| Compound | Symmetry | Case | Functional | Remark | Result | observed |
|---|---|---|---|---|---|---|
| Au$_2$PbGa$_2$ | P6$_3$/mmc | - | DFT-PBEsol | without LO-TO splitting | top zone-centre optical mode 167 cm⁻¹ | - |
| KYHfTiO6 | F-43m | at 8 GPa | mBJ | - | direction-averaged hole mass m$_h$ (harmonic mean) 1.380 m0 | - |
| Cd$_5$S$_4$Te | I$\bar{4}$ | - | r²SCAN+rVV10 | doubtful: it includes the strain energy of another functional's geometry | E$_{form}$ -0.7 eV/atom | - |
| MoNi$_4$Pd$_2$Zn | P$\bar{4}$m2 | - | MACE-MPA-0 (machine-learned potential) | - | Voigt–Reuss–Hill shear modulus 78.33 GPa; Young's modulus (Voigt–Reuss–Hill average) 204.8 GPa; c$_{11}$ 261.2 GPa; c$_{12}$ 153.2 GPa; c$_{13}$ 136.7 GPa; c$_{33}$ 227.3 GPa | - |
| D022 NbPd3 | I4/mmm | - | DFT-r2SCAN | - | E$_{form}$ -0.4 eV/atom | - |
| Br (elemental bromine) | C2/m | 2 GPa | DFT (LDA) | - | volume 27 Å3/atom | Br (Cmce) at ambient pressure: volume = 32.57 Å³/atom (123 K, diffraction) |
| V$_4$Pd$_4$AgAu$_3$ | C2 | (001) biaxial strain, ε$_∥$ = +1%, ε$_⊥$ = 0 | DFT-PBEsol | doubtful | average nearest-neighbor distance 2.711 Å; shortest V nearest-neighbour distance 2.707 Å; longest V bond length in the first coordination shell 2.837 Å | - |
| Fe$_5$Co$_4$Pt | P4/mmm | - | MACE-MPA-0 (machine-learned potential) | without LO-TO splitting | top zone-centre optical mode 258 cm⁻¹ | - |
| Y$_4$AsC$_2$Se | P2/m | - | DFT-PBEsol | - | compression modulus 104 GPa | - |
| Rh$_2$CoPtAl$_4$ | R$\bar{3}$m | - | DFT-HSE06 | - | E$_{form}$ -1.1 eV/atom | - |
| AgCu3Bi3 | I4mm | - | r²SCAN+SOC | - | electronic DOS in a window of about ±0.2 eV centered on the Fermi energy 0.299 states/eV per atom | - |
| C$_3$H$_6$N$_8$ | P$\bar{1}$ | - | r²SCAN+D3(BJ) | - | softest optical mode frequency at q = 0 (negative if unstable) 51.60 cm⁻¹ | - |
| Mn$_3$FeHg$_2$Al$_2$ | Fmmm | - | optPBE-vdW | - | total magnetic moment per atom 1.4 Bohr magnetons per atom | - |
| LaNb$_2$Al$_4$ | I4/mmm | - | DFT-PBEsol | - | electronic DOS in a window of about ±0.2 eV centered on the Fermi energy 0.799 states/eV per atom; Voigt–Reuss–Hill shear modulus 57.46 GPa; Young's modulus (Voigt–Reuss–Hill average) 146.4 GPa; c$_{11}$ 191.6 GPa; c$_{12}$ 78.53 GPa; c$_{13}$ 70.20 GPa | - |
| Au$_5$BiO$_5$ | C2/m | - | mBEEF | - | theoretical band gap 0.0 eV | - |
| LaAgAuGa$_2$ | P4/nmm | - | DFT-r2SCAN | - | volume 21 Å3/atom | - |